Calculated properties

Crystal & Symmetry & Method & Shear modulus of elasticity [GPa] & Young's modulus [GPa] & Poisson's ratio & Theoretical density [g/cm^3] & Modulus of hydrostatic compression [GPa] & Elastic anisotropy (universal index) & measured \\
\hline
olivine-type GeNaO₄Y & - & r2SCAN & 48.7 & 125 & 0.28 & 4.27 & 95.8 & 0.02 & GeNaO4Y (γ-Ca2SiO4 type, Pna21): density 4.15 g/cm³ (single crystal, X-ray density, X-ray diffraction) \\
orthorhombic BaS₅Sr₄ & Immm, no. 71 & r2SCAN+rVV10 & 33.5 & 82.8 & 0.24 & 3.80 & 52.4 & 0.65 & - \\
rhombohedral BaCu₂Zn & R3̄m, no. 166 & r2SCAN & 18.8 & 50.3 & 0.34 & 6.14 & 50.7 & 2.8 & - \\
tetragonal Al₂S₈Zn₅ & I4̄m2, no. 119 & r2SCAN & 34.0 & 86.9 & 0.28 & 3.52 & 65.6 & 0.86 & - \\
tetragonal AlGe₄La₂Zn₃ & P4̄m2, no. 115 & r2SCAN & 28.0 & 74.6 & 0.33 & 6.49 & 75.0 & 1.1 & - \\
orthorhombic MnRh₃Zn₂ & Cmmm, no. 65 & r2SCAN & 85.8 & 224 & 0.30 & 10.2 & 189 & 0.80 & - \\
cubic AuMgZn₄ & F4̄3m, no. 216 & r2SCAN & 26.3 & 72.5 & 0.38 & 8.79 & 98.1 & 2.0 & - \\
triclinic LiMnO₅P & P1̄, no. 2 & r2SCAN+U & 62.1 & 159 & 0.28 & 3.61 & 115 & 2.6 & - \\
triclinic Co₄MgO₂₈P₈ & P1, no. 1 & r2SCAN+U & 34.4 & 86.1 & 0.25 & 3.18 & 53.3 & 1.1 & - \\
triclinic C₁₈H₄CuF₁₀N₂O₄ & P1̄, no. 2 & r2SCAN+rVV10 & 5.9 & 15.7 & 0.33 & 2.14 & 11.8 & 8.3 & - \\
tetragonal B₄Co₄N₃Y₃ & I4/mmm, no. 139 & r2SCAN & 115 & 293 & 0.27 & 6.47 & 215 & 0.21 & - \\
tetragonal Co₂MnTi & P4/mmm, no. 123 & r2SCAN & 108 & 267 & 0.24 & 7.34 & 169 & 0.20 & - \\
tetragonal Pd₂TiZr₃ & P4mm, no. 99 & r2SCAN & 48.7 & 130 & 0.34 & 7.78 & 133 & 0.85 & - \\
monoclinic BLaMoO₆ & P2₁/c, no. 14 & r2SCAN & 37.3 & 99.8 & 0.34 & 4.90 & 102 & 0.73 & - \\
orthorhombic C₅H₉N₂O₈Yb & C222₁, no. 20 & r2SCAN+rVV10 & 15.4 & 41.8 & 0.35 & 2.66 & 44.4 & 1.1 & - \\
chalcostibite CuSbS2 & Pnma & r2SCAN+rVV10 & 30.8 & 78.1 & 0.27 & 5.04 & 55.1 & 0.22 & density 4.98 g/cm³ (orthorhombic), bulk modulus 49 GPa (single crystal, synchrotron single-crystal XRD in neon) \\